r2SCAN run on RuPt2Al4 in R-3m, -1% uniaxial strain along [0001] (remark: without LO-TO splitting) finished: maximum zone-center phonon frequency (no LO-TO splitting) = 373 cm-1
SevenNet-l3i5 (machine-learned potential) run on NaSmO2 in I4_1/amd finished: cell volume per atom = 15.1 Å³/atom
PBEsol run on CaAl2C2 in P-3m1, at 2 GPa (remark: without LO-TO splitting) finished: maximum zone-center phonon frequency (no LO-TO splitting) = 607 cm-1
r²SCAN+rVV10 run on r-BN in R3m, +3% uniaxial strain parallel to [11-20] (remark: doubtful: two programs disagree under rev-vdW-DF2) finished: directionally averaged lattice thermal conductivity κL at 300 K = 366.2 W/m-K, in-plane (⊥ c) lattice thermal conductivity at 300 K = 543.0 W/m-K, lattice thermal conductivity in the c direction at 300 K = 12.60 W/m-K, mean phonon thermal conductivity κph at 300 K, excluding phonon-isotope scattering = 426.2 W/m-K; vs measured: unstrained BN (cubic, F-43m): thermal conductivity = 740 W/(m K) (296 K); unstrained BN (h-BN, P63/mmc): thermal conductivity = 602 W/(m K) (in the basal plane, 298 K, trilayer, uncertainty 247); unstrained BN (hexagonal (α-BN), P63/mmc): thermal conductivity = 2.9 W/(m K) (along c)
N12 run on Cu2CdTiS4 in I-42m (remark: doubtful) finished: average electronic part of the relative permittivity = 9.665, n_avg (long-wavelength limit, mean over directions) = 3.109
r2SCAN run on ZnHgSeTe in P3m1, (001) biaxial strain, ε = +1.5% finished: cell volume per atom = 29.5 Å³/atom
PBEsol run on Li3Te2 in P-3m1 finished: DOS within ~0.2 eV of EF = 0.538 states/eV per atom, direction-averaged ωp = 3.668 eV, intraband plasma frequency ωp (E ∥ ab) = 2.741 eV, Drude plasma energy ħω_p along the c axis = 5.034 eV, bulk resistivity × MFP, directional mean = 18.01 10⁻¹⁶ Ω m², basal-plane ρλ = 29.64 10⁻¹⁶ Ω m²
PBEsol run on mazorite (Ba3P2O8) (remark: without LO-TO splitting) finished: maximum zone-center phonon frequency (no LO-TO splitting) = 1021 cm-1; vs measured: highest zone-centre phonon = 1043 cm⁻¹ (powder, Raman)
MACE-MPA-0 (machine-learned potential) run on LaCuIn2Si in Imm2 (remark: doubtful: it relaxed to a cell whose proportions differ from the given one's by over 8%) finished: formation energy from the elements = -0.30 eV per atom
r2SCAN run on CaNiGeSi2 in I4mm (remark: without LO-TO splitting) finished: maximum zone-center phonon frequency (no LO-TO splitting) = 351 cm-1
SevenNet-l3i5 (machine-learned potential) run on SnPb2SiO8 in Immm (remark: without LO-TO splitting) finished: maximum zone-center phonon frequency (no LO-TO splitting) = 698 cm-1
PBE0 run on CdZn2S3 in I-4m2 finished: calculated Eg^dir = 3.436 eV
r²SCAN+rVV10 run on Ag2PbO2 in C2/c, under biaxial strain of +2.4% in the (010) plane, other dimensions fixed finished: energy relative to the unstrained structure = 9.492 meV per atom, mean biaxial stress (tension positive) = 3.498 GPa
r²SCAN+rVV10 run on Ag2HgSnSTe3 in Cm (remark: doubtful: the gap is so narrow that the bands may be crossed or inverted) finished: calculated Eg^dir = 0.145 eV
MACE-MPA-0 (machine-learned potential) run on Ga3AlN3P in R3m, (0001) biaxial strain, ε = +2% finished: cell volume per atom = 13.9 Å³/atom
HSE06 run on Ga3Al3P2Sb4 in P3m1, +1.5% axial strain along [11-20] at fixed cross-section finished: calculated Eg^dir = 0.156 eV
HISS run on LiAgO in F-43m finished: calculated electronic band gap = 0.89 eV
WC run on AgCu2SbSe4 in I-42m finished: DOS within ~0.2 eV of EF = 0.168 states/eV per atom
r²SCANh run on KLuPo2 in P6_3/mmc finished: calculated electronic band gap = 2.01 eV
HSE06 run on ZrNbMoP3 in R3, on the lattice of TaNbMoP3 (remark: without LO-TO splitting) finished: maximum zone-center phonon frequency (no LO-TO splitting) = 436 cm-1
r2SCAN run on La4S2TeSeH4 in C2/m, under biaxial strain of +2.4% in the (001) plane, other dimensions fixed finished: average nearest-neighbor distance = 2.638 angstrom, d_min(La–first shell) = 2.366 angstrom, longest La bond length in the first coordination shell = 2.443 angstrom
vdW-DF-cx run on MgLaPtAu in R3m finished: DOS within ~0.2 eV of EF = 0.449 states/eV per atom, average Fermi velocity = 5.846 10⁵ m/s
PET-OMat-S (machine-learned potential) run on Li2CaI4 in C2/m finished: wavenumber of the lowest-lying optical phonon at the Brillouin zone centre (negative if imaginary) = 29.22 cm-1
PBEsol run on CsRb2BiF6 in R3 finished: θD from elastic constants = 164.9 K